DFT results

Task: estimate the PBE+D3(BJ) result for the Al2GaN2As(100) surface [P21] (film thickness 10.3 Å) (remark: doubtful: it includes the strain energy of another functional's geometry).
Answer: E_surf 1.19 J/m²

Task: estimate the GGA-PBE result for ordered In0.5Al0.5P [P-4m2].
Answer: computed maximum bandgap in the neighbourhood of the Fermi energy 1.622 eV and computed HOMO-LUMO gap 1.622 eV
Measurements on In0.5Al0.5P (zincblende random alloy, F-43m) find a smallest direct gap of 2.6 eV (film, low-temperature optical absorption).

Task: estimate the GGA-PBE result for Cl substituting for O (next to 2 Ti) in BaTiO3 [Amm2] (8.33% Cl).
Answer: cell length a 4.367 Å, lattice constant b 5.705 Å, c 5.707 Å, average nearest-neighbor distance at the 2-coordinate dopant site 2.442 Å and relative change in volume per atom 6.052 %

Task: estimate the WC result for Cd3SeTe2 [Imm2] (remark: doubtful: it includes the strain energy of another functional's geometry).
Answer: formation enthalpy -0.40 eV/atom

Task: estimate the GGA-PBE result for a neutral Ti vacancy (5-fold site) in BaCaTi2O6 [P4mm] (30-atom cell) (remark: doubtful: the result may have an error that comes from the set-up or the analysis).
Answer: average displacement of first-nearest-neighbor atoms away from the defect site 0.129 Å

Q: What does GGA-PBEsol give for Ga2Al3InN6 [Cm]?
A: The cell length a is 16.68 Å, the lattice constant b is 3.193 Å and the c is 5.194 Å.

Q: What does DFT-LDA give for an ultrathin sheet of ordered GaSe0.5S0.5 [C2/m] (1L)?
A: The computed E_g (direct) is 2.157 eV.

Task: estimate the SevenNet-0 (machine-learned potential) result for B8N4AsP3 [R3m].
Answer: formation enthalpy -0.25 eV/atom

Q: What does GGA-PBE give for AlSb [F-43m]?
A: The formation enthalpy is -0.17 eV/atom.
Experiment gives it a formation enthalpy of -12.44 kcal/mol (sphalerite, 298 K, extrapolated from 800 K with constant ΔCp, solid-electrolyte emf).

Q: What does GGA-PBE give for the ordered CdS0.5Se0.5(11-20) surface [R3m] (film thickness 6.3 Å)?
A: The electron affinity χ is 4.08 eV.

Task: estimate the HSE06 hybrid DFT result for Ge on the As site in potassium arsenide [P63/mmc] (1-in-6 replacement) (remark: doubtful).
Answer: total magnetization of the cell 1 Bohr magnetons

Q: What does rSCAN give for Al on the Ga site in A15 GaNb3 [Pm-3n] (Al doping level: 25%)?
A: The density of states N(E) averaged over approximately E_F ± 0.4 eV is 1.207 states/eV per atom.

Q: What does GGA-PBEsol give for a neutral Ga vacancy in GaMo2C MAX phase [P63/mmc] (periodic cell with 32 atoms)?
A: The density of states N(E) averaged over approximately E_F ± 0.4 eV is 0.565 states/eV per atom.

Q: What does GGA-PBEsol give for a neutral O vacancy in NaVO2 [C2/m] (under +1.5% of biaxial strain in the (001) plane ({0001} on the underlying hexagonal axes), 36-atom cell, from the pure elements) (remark: not the ground state)?
A: The E_f is 5.37 eV.

Task: estimate the DFT-LDA result for the neutral S self-interstitial in molybdenum sulfide selenide [P-3m1] (periodic cell with 36 atoms).
Answer: computed maximum bandgap in the neighbourhood of the Fermi energy 0.262 eV and computed HOMO-LUMO gap 0.262 eV
Experiment gives MoSeS (P3m1) an optical gap of 1.78 eV (film, 1 layer, 0 K, photoluminescence of the neutral exciton).

Task: estimate the r2SCAN meta-GGA result for the AlTh2(101) surface [I4/mcm] (film thickness 4.5 Å).
Answer: avg. NN distance r_NN 3.053 Å, geometric slab thickness excluding atomic radii 2.908 Å and minimum distance between any two atoms 2.951 Å